Calculated properties

At the r2SCAN+SOC level, the ZrTiSi (001) surface (#139) (slab thickness = 14.7 Å) shows a calculated band-gap energy of 0.00 eV.
According to DFT-LDA, an indium dopant on a gallium site (In_Ga) (site 1 of 4) in Ga2AlAsSb2 (#6) (1 of 8 replaced) has a calculated occupied-unoccupied gap of 0.026 eV.
At the PET-OMAD-S (machine-learned potential) level, neutral aluminum on the carbon site (Al_C) in Ti8AlC4 (#12) (26-site supercell, all Δμ = 0 relative to the elemental phases) shows a ΔEf of 5.29 eV.
According to rVV10, a bismuth dopant on a silicon site (Bi_Si) (next to 7 Co and 1 Pt) in Co3Pt2NiSi3 (#156) (1 of 12 replaced) has a DOS within ~0.4 eV of EF of 0.711 states/eV per atom.
According to PET-MAD-S 1.6 (machine-learned potential), Ta3WRu2 (#123) has a c44 of 92.24 GPa, a Poisson's ratio (Voigt–Reuss–Hill average) of 0.303, a polycrystalline longitudinal sound velocity of 4.406 km s⁻¹, a transverse wave speed cT in a polycrystalline solid of 2.344 km s⁻¹ and an elastic-constant Debye temperature TD of 308.5 K.
According to HSEsol, a film with its surfaces parallel to the (110) planes of MgTiCuIn (approx. thickness 11 Å, Ga instead of the outermost In) has a net magnetic moment μ of 0.29 μB per atom.
According to SevenNet-l3i5 (machine-learned potential), P substituting for As (site 5 of 7) in InGa6As7 (Cm) (1 in 21) has a substitution energy E_sub of -0.12 eV.
At the r2SCAN+D3(BJ)-ATM level, Re substituting for Mg in orthorhombic MgSiN2 (Pna21) (25% Re) shows a M_tot per cell of 1 μ_B.
According to PET-OMat-S (machine-learned potential), Cs2MgCdSb2 (#115) has a cell volume per atom of 37.8 A^3/atom.
At the DFT (PBEsol) level, a bromine dopant on a sulfur site (Br_S) (site 1 of 2) in ordered CdS0.5Se0.5 (#2) (1 of 9 replaced) (remark: doubtful) shows a substitution energy E_sub of -0.67 eV.
As measured, SnO2 (Pbcn) has a band gap of 3.74 eV (film, optical transmission). At the r2SCAN meta-GGA level, a phosphorus dopant on a tin site (P_Sn) in α-PbO2-type tin(IV) oxide (#60) (1 of 8 replaced) shows a calculated maximum gap around the Fermi energy of 1.441 eV and a calculated occupied-unoccupied gap of 0.000 eV.
According to r2SCAN meta-GGA, Ba3Ti2MoO9 (#164) has a lattice parameter along the a axis of 5.670 angstrom and a c of 6.949 angstrom.
At the N12 level, Au4In3Sb (#25) shows a DOS within ~0.4 eV of EF of 0.359 states/eV per atom.
According to r2SCAN+rVV10, a sulfur dopant on an oxygen site (S_O) in CuAuO2 (#194) (1 of 16 replaced) (remark: doubtful: it includes the strain energy of another functional's geometry) has a substitution energy E_sub of 1.93 eV.
At the PBEsol+DMFT level, a palladium dopant on a beryllium site (Pd_Be) in B3 beryllium telluride (1 of 27 replaced) shows a maximum long-time d-shell magnetic moment in the paramagnetic phase of 0.098 μ_B and a maximum equal-time d-shell moment of 0.589 μ_B.
According to DFT (PBEsol), SrLaAgSe3 (#11) has a cell volume per atom of 26.7 A^3/atom.